Computed values

Q: What does DFT (LDA) give for L12 Ni3Co?
A: The density of states N(E) averaged over approximately EF ± 0.2 eV is 1.505 states/eV per atom, the avg. Fermi velocity vF is 2.357 10⁵ m/s, the DOS spin polarization near EF is -80.65 % and the largest single-site spin moment (m_max) is 1.768 Bohr magnetons.
When Ni3Co (alloy, Fm-3m) is measured, the ordered moment is 1.9 μB (for Co, neutron diffuse scattering).